crystal  symmetry  experiment  functional  calculated band gap [eV]
triclinic ZrWSn2Se4S4  P-1, triclinic  -  PBEsol  0.0
trigonal Ga2PAs  P3m1, trigonal  Ga2PAs (alloy, F-43m): band gap 2.0 eV (300 K)  LDA  0.7